SevenNet-l3i5 (machine-learned potential) run on Al4GaInN3P3 [Cm], +1.5% uniaxial strain along [100] (remark: without LO-TO splitting) finished: highest phonon wavenumber at q = 0 (without LO–TO splitting) = 620 cm⁻¹
DFT (r2SCAN) run on Mg5S4Se [C2/m] finished: theoretical density = 3.003 g/cm3, average nearest-neighbour interatomic distance = 2.588 angstrom, unit-cell parameter a = 12.33 angstrom, b-axis length = 3.718 angstrom, cell parameter along the c axis = 9.111 angstrom, β (conventional cell) = 119.5 °
r²SCAN+D3(BJ)-ATM run on Ga2Al2GeO8 [C2/m] finished: conduction-band effective mass = 0.34 m_0
DFT (r2SCAN) run on AlGa2N3 [P3m1], +3% uniaxial strain along [0001], other dimensions held finished: computed band-gap energy = 2.47 eV [experiment: AlGa2N3 (alloy, P63mc): band gap = 4.09 eV (film, photoluminescence peak)]
DFT (PBEsol) run on GaInS2 [I4/mcm] finished: elastic stiffness constant C33 = 110.6 GPa, elastic stiffness constant C44 = 23.74 GPa, Poisson's ratio νH in the Hill approximation = 0.232, polycrystalline longitudinal sound velocity = 3.963 km s⁻¹, polycrystalline shear wave velocity = 2.343 km s⁻¹, Debye temperature from elastic wave velocities = 274.8 K
PET-OMAD-S (machine-learned potential) run on GaCuBeSe3 [Cm] finished: volume per atom = 19.8 Å³/atom
DFT (r2SCAN) run on RbKPo [I-4m2] finished: average ε∞ = 3.537, zero-frequency electronic refractive index (directional average) = 1.881
BLYP run on In2O3 [P63/mmc] finished: lowest q = 0 optical phonon frequency ν_opt (minus sign if imaginary) = 56.40 cm⁻¹